Calculated properties

Formula; Space group; Case; Method; Result; measured
Tl2LaBr5; Cmcm; -; r²SCAN+rVV10; magnetic moment 0.00 μB per atom; -
BaYTa2N5; P4/mmm; -; DFT (r2SCAN); magnetic moment 0.00 μB per atom; -
C2Cl6; No. 12; scheme: MBD, parts: molecules; PBE+MBD; "volume in PBE+MBD 24.51 Å³ per atom; lattice energy in PBE+MBD 48.6 kJ/mol"; C2Cl6 (Pnma): volume 22.25 Å³/atom (100 K, diffraction)
Li2Ni2TeO6; C2/m; -; r²SCAN+U; "largest atomic moment 1.68 μB; magnetisation 0.00 T; lead of parallel spins over the best other order -5 meV per magnetic atom"; -
TlCuCrF6; No. 15; -; r²SCAN+rVV10; calculated band gap 1.06 eV; -
K4BeAs2; No. 166; -; DFT (PBE); calculated band gap 0.88 eV; -
ZrIBr; No. 51; -; r²SCAN+D4; magnetic moment 0.00 μB per atom; -
Rb2CuP; No. 63; -; DFT (PBE); volume 30.3 Å³ per atom; -
Be2Al2O5; C2221; -; DFT (r2SCAN); magnetic moment 0.00 μB per atom; -
Li2Fe3O5; No. 1; transition: Curie; DFT (r2SCAN); "energy of disordered spins above the order 9 meV per spin; share of their size that disordered spins keep 100 %; change of pressure as the spins disorder -0.5 GPa"; -
spinel MgIn2S4; -; no spin; DFT (r2SCAN); "density 4.03 g/cm³; cohesive energy 3.66 eV/atom"; MgIn2S4 (spinel, Fd-3m): density 4.132 g/cm³ (X-ray density)
Hf3Ir5B2; P4/mbm; -; DFT (PBE); volume 14.6 Å³ per atom; volume 14.25 Å³/atom (diffraction)
Nd3C18Se2F5; No. 1; -; r²SCAN+rVV10; "density 4.28 g/cm³; energy above competing phases 71 meV/atom"; -
MgCrMoO4; No. 74; -; r²SCAN+U; volume 11.2 Å³ per atom; -
Cs2Au2SnS4; No. 70; -; HSEsol; volume 30.1 Å³ per atom; volume 29.98 Å³/atom (diffraction)
CsYHgO3; No. 63; -; hybrid DFT (HSE06); calculated band gap 3.69 eV; -
InIr2PS3; Ima2; -; DFT (r2SCAN); "density 7.71 g/cm³; energy above competing phases 161 meV/atom; cohesive energy 4.68 eV/atom"; -
BaPa2O6; No. 123; -; DFT (r2SCAN); "electronic permittivity 4.23; lowest optical vibration at Γ 74 cm⁻¹; highest vibration at Γ, with the longitudinal shift 807 cm⁻¹"; -
LaFeTeO6; P-31c; -; hybrid DFT (HSE06); "calculated least direct gap 3.86 eV; density 5.71 g/cm³; energy above competing phases -35 meV/atom"; -
Ba8Mn2As2O7; R-3m; -; DFT (r2SCAN); "largest atomic moment 3.88 μB; magnetisation 0.00 T; size of the spin polarisation at Fermi level 0.0 %; lead of parallel spins over the best other order -347 meV per magnetic atom"; -
BaAuAs; No. 194; -; DFT (r2SCAN); magnetic moment 0.00 μB per atom; -
La4I2BrCl3; No. 8; -; HSEsol; "calculated least direct gap 0.76 eV; density 4.58 g/cm³; energy above competing phases 76 meV/atom"; -
FrCaBr3; No. 221; -; HSEsol; volume 36.4 Å³ per atom; -
(C4H8O2)(C2I2); No. 12; -; r²SCAN+D4; magnetic moment 0.00 μB per atom; -
PaGa2; I41/amd; -; DFT (r2SCAN); formation energy -0.39 eV per atom; -
RbLiMnO2; No. 156; -; DFT (r2SCAN); formation energy -1.71 eV per atom; -
ZrI2Br; No. 38; -; HSEsol; "calculated least direct gap 0.95 eV; density 4.65 g/cm³; energy above competing phases 6 meV/atom"; -
Mo2O5; No. 2; -; r²SCAN+rVV10; "density 4.74 g/cm³; energy above competing phases 114 meV/atom; cohesive energy 5.76 eV/atom"; -
Na3Ru4O12; No. 166; -; DFT (r2SCAN); volume 13.5 Å³ per atom; -
MgVIr2; No. 225; -; DFT (PBE); "density 13.27 g/cm³; cohesive energy 5.77 eV/atom; states at Fermi level 1.27 per eV per atom"; -
CaPd3S4; Pm-3n; -; DFT (r2SCAN); volume 18.5 Å³ per atom; -
MnIr2; No. 123; -; DFT (r2SCAN); formation energy -0.30 eV per atom; -